1. wurtzite CdTe in P63mc, +1.5% uniaxial strain along [1-100]: r2SCAN volume 35.5 Å³ per atom; vs experimental value: unstrained CdTe (F-43m): volume = 34.01 Å³/atom (diffraction)
2. ordered Sn0.375Si0.625 in Pm: PET-OMAD-S (machine-learned potential) G_VRH 31.44 GPa, E_VRH 80.98 GPa, VRH Poisson's ratio 0.288, Vickers hardness (empirical model) 4.747 GPa, vL (polycrystal) 5.049 km s⁻¹, aggregate shear-wave velocity VS 2.755 km s⁻¹
3. ordered In0.75Ga0.25P in R3m, +1.5% uniaxial strain along [0001]: GFN1-xTB (tight binding) volume 25.5 Å³ per atom
4. ordered NaTa0.5Nb0.5Se3 in R3: r2SCAN E_form -0.89 eV per atom
5. YSc4N5 in R-3m: PBE (remark: doubtful: it includes the strain energy of another functional's geometry) E_form -1.86 eV per atom
6. MgIr2O4 in Fd-3m: PBEsol lowest zone-centre optic mode frequency (negative when imaginary) 127.0 cm^-1
7. CoBC in P-6m2: PET-OMat-S (machine-learned potential) volume 7.7 Å³ per atom
8. CsMnCl3 in R-3m, +1.5% uniaxial strain along [1-100]: PET-OMat-S (machine-learned potential) (remark: not the ground state) E_strain 0.510 meV/atom, σ (uniaxial, tension positive) 0.365 GPa